Calculated properties

Pb2NbSnO6 [Pmm2] by DFT (PBE) -> D_calc 7.310 g/cc, nearest-neighbor distance averaged over all atoms 2.059 Å, cell parameter a 3.964 Å, b 8.072 Å, c-axis length 5.125 Å, average nearest-neighbor distance at the 5-coordinate Nb site 1.962 Å
Cu5NiSn2 [Amm2, No. 38], -2% equibiaxial strain in (010) by DFT-LDA (remark: doubtful) -> energy relative to the unstrained structure 5.893 meV atom⁻¹
Ge5Se4Te [C2/m], at 0.5 GPa by r2SCAN meta-GGA -> mean atomic volume 22.9 Å3/atom
Ag5CuGaSn [Pmm2, No. 25], pressurized to 7.5 GPa by PET-OMat-S (machine-learned potential) -> mean atomic volume 16.4 Å3/atom
scandium mononitride (ScN) [P63/mmc, No. 194], initial space group P-3m1 by DFT (PBEsol) -> mean atomic volume 11.2 Å3/atom [experiment: ScN (Fm-3m): volume 10.94 Å³/atom (diffraction)]
ZrTa2W2C5 [Imm2, No. 44] by r2SCAN meta-GGA -> electronic density of states near the Fermi level (within about 0.2 eV) 0.391 states/eV per atom
Ga6PN5 [P31m, No. 157], +1% equibiaxial strain in (0001) by DFT (PBEsol) -> cell parameter a 5.758 Å, c-axis length 5.339 Å, D_calc 5.626 g/cc, nearest-neighbor distance averaged over all atoms 1.991 Å, minimum first-shell distance around P 2.282 Å, maximum distance from P to its first-shell neighbors 2.300 Å
MgTiH3 [Cmcm, No. 63] by PW91 -> electronic density of states near the Fermi level (within about 0.2 eV) 0.334 states/eV per atom